Simulation summary

MgCu2-type ScAl2 by vdW-DF3-opt2 -> formation enthalpy -0.50 eV/atom [observed: formation enthalpy -0.4892 eV/atom (reaction calorimetry)]
spinel ZnCr2S4 [Fd-3m] by revPBE -> formation enthalpy -0.74 eV/atom
Mn5Si3-type Zr5Si3 [P63/mcm] by SCAN -> formation enthalpy -0.86 eV/atom [observed: formation enthalpy -614.2 kJ/mol, or -0.7957 eV/atom (hexagonal)]
UB2 [P6/mmm] by PET-OMat (a learned potential that was trained on PBE), at its own relaxed structure and not DFT's -> formation enthalpy -0.58 eV/atom [observed: formation enthalpy -161.6 kJ/mol (298 K)]
GdPd [Cmcm] by r2SCAN0 -> formation enthalpy -0.92 eV/atom [observed: formation enthalpy -165.2 kJ/mol (powder, direct synthesis calorimetry)]
Heusler Ru2MnGe by GGA-PBEsol -> formation enthalpy -0.23 eV/atom
B1 YSb by HSE06 -> formation enthalpy -1.38 eV/atom [observed: formation enthalpy -53 kcal/mol (NaCl type)]
hexagonal perovskite Ba5Ta4O15 by GGA-PBEsol -> formation enthalpy -3.12 eV/atom
LuCo3B2 [P6/mmm] by HSEsol -> formation enthalpy -0.35 eV/atom
Ti2InC MAX phase by r2SCAN+rVV10 -> formation enthalpy -0.81 eV/atom
SnF4 [I4/mmm] by GGA-PBE -> formation enthalpy -2.35 eV/atom [observed: formation enthalpy -1188 kJ/mol (298.15 K)]
Y5Si3 [P63/mcm] by vdW-DF3-opt2 -> formation enthalpy -0.76 eV/atom